{"compound": "BaRuO3", "space_group": "P63mc", "system": "-1.5% biaxial strain in the (10-10) plane", "method": "r²SCAN", "DOS near EF (about ±0.2 eV) [states/eV per atom]": 0.712, "strain-induced change in total energy [meV/atom]": 4.381, "direction-averaged in-plane stress σip (positive for tension) [GPa]": -2.902}
{"compound": "FeAl", "space_group": "Pnma", "method": "WC", "DOS near EF (about ±0.2 eV) [states/eV per atom]": 0.696, "DOS spin polarization near EF [%]": -41.11, "maximum spin magnetic moment on a single atom [μB]": 1.926, "experiment": "FeAl (Pm-3m): ordered moment 0 μB (for Fe)"}